Volume, by material and method

### BaMnPF (P4/nmm)
| source | value | notes |
|---|---|---|
| HSE | 21.18 Å³/atom | calculated |
| r²SCAN | 20.66 Å³/atom | calculated |
| r²SCAN+rVV10 | 20.32 Å³/atom | calculated |
| optPBE-vdW | 19.05 Å³/atom | calculated |
| GGA-PBEsol | 18.14 Å³/atom | calculated |
| lab | 20.75 Å³/atom | 293 K, diffraction |

### UP2O7 (Pna21)
| source | value | notes |
|---|---|---|
| r²SCAN+U | 13.18 Å³/atom | calculated |
| lab | 13.00 Å³/atom | diffraction |

### MnF3·3H2O (P21/c)
| source | value | notes |
|---|---|---|
| r²SCAN+U+rVV10 | 9.25 Å³/atom | calculated |
| lab | 9.83 Å³/atom | 293 K, diffraction |

### WC-type NbN
| source | value | notes |
|---|---|---|
| r²SCAN | 10.86 Å³/atom | calculated |
| GGA-PBEsol | 10.64 Å³/atom | calculated |
| LAK | 11.16 Å³/atom | calculated |
| HSE | 10.66 Å³/atom | calculated |
| LDA | 10.48 Å³/atom | calculated |
| lab | 10.44 Å³/atom | diffraction |

### MgNiGe (Pnma)
| source | value | notes |
|---|---|---|
| OFR2 | 14.73 Å³/atom | calculated |
| r²SCAN+rVV10 | 14.82 Å³/atom | calculated |
| GGA-PBE | 15.3 Å³/atom | calculated |
| r²SCAN | 14.95 Å³/atom | calculated |
| lab | 15.25 Å³/atom | 293 K, diffraction |

### Li(NH3)B3H8 (Cc)
| source | value | notes |
|---|---|---|
| r²SCAN+rVV10 | 8.42 Å³/atom | calculated |
| lab | 9.41 Å³/atom | 200 K, diffraction |

### CaSc2O4 (Pnma)
| source | value | notes |
|---|---|---|
| rigid-ion Morse (force field) | 11.84 Å³/atom | calculated |
| r²SCAN | 11.74 Å³/atom | calculated |
| GGA-PBEsol | 11.54 Å³/atom | calculated |
| HSE | 11.73 Å³/atom | calculated |
| PET-OMat-S (machine-learned potential) | 12.04 Å³/atom | calculated |
| lab | 12.20 Å³/atom | diffraction |

### rock-salt CoO (Fm-3m)
| source | value | notes |
|---|---|---|
| GGA-PBE | 9.22 Å³/atom | calculated |
| r²SCAN | 9.46 Å³/atom | calculated |
| r²SCAN0 | 9.49 Å³/atom | calculated |
| LDA | 8.36 Å³/atom | calculated |
| HSE | 9.6 Å³/atom | calculated |
| lab | 9.68 Å³/atom | diffraction |
| lab | 9.71 Å³/atom | diffraction |
| lab | 9.65 Å³/atom | diffraction |

### C26H28N4O2 (P21/c)
| source | value | notes |
|---|---|---|
| PET-OMat-S+D3(BJ) (machine-learned potential) | 9.007 Å³/atom | calculated |
| rVV10 | 8.867 Å³/atom | calculated |
| r²SCAN+D3(BJ) | 8.833 Å³/atom | calculated |
| lab | 9.32 Å³/atom | 243 K, diffraction |

### smithsonite (ZnCO3)
| source | value | notes |
|---|---|---|
| GGA-PBE | 9.802 Å³/atom | calculated |
| GGA-PBEsol | 9.337 Å³/atom | calculated |
| PBE0 | 9.45 Å³/atom | calculated |
| HSE06+D3 | 9.3 Å³/atom | calculated |
| LDA | 9.028 Å³/atom | calculated |
| lab | 9.39 Å³/atom | diffraction |

### C4H8Cl4O2Re (C2/c)
| source | value | notes |
|---|---|---|
| r²SCAN+rVV10 | 12.62 Å³/atom | calculated |
| lab | 13.38 Å³/atom | 193 K, diffraction |

### La6Pd6P17 (I-43m)
| source | value | notes |
|---|---|---|
| r²SCAN | 19.82 Å³/atom | calculated |
| lab | 19.46 Å³/atom | diffraction |

### C3H7NNiO7 (P212121)
| source | value | notes |
|---|---|---|
| r²SCAN+U+rVV10 | 9.72 Å³/atom | calculated |
| lab | 9.93 Å³/atom | 293 K, diffraction |

### Co(C5H3ON4)(N3)·H2O (P21/c)
| source | value | notes |
|---|---|---|
| r²SCAN+rVV10 | 10.07 Å³/atom | calculated |
| lab | 10.47 Å³/atom | 293 K, diffraction |

### Cs3CoCl5 (I4/mcm)
| source | value | notes |
|---|---|---|
| GGA-PBE | 36.42 Å³/atom | calculated |
| r²SCAN+U | 34.73 Å³/atom | calculated |
| r²SCAN+U+rVV10 | 33.13 Å³/atom | calculated |
| r²SCAN+rVV10 | 32.97 Å³/atom | calculated |
| lab | 32.97 Å³/atom | diffraction |
| lab | 33.52 Å³/atom | diffraction |

### C5H11NO (Fdd2)
| source | value | notes |
|---|---|---|
| r²SCAN+rVV10 | 7.72 Å³/atom | calculated |
| lab | 8.20 Å³/atom | 100 K, diffraction |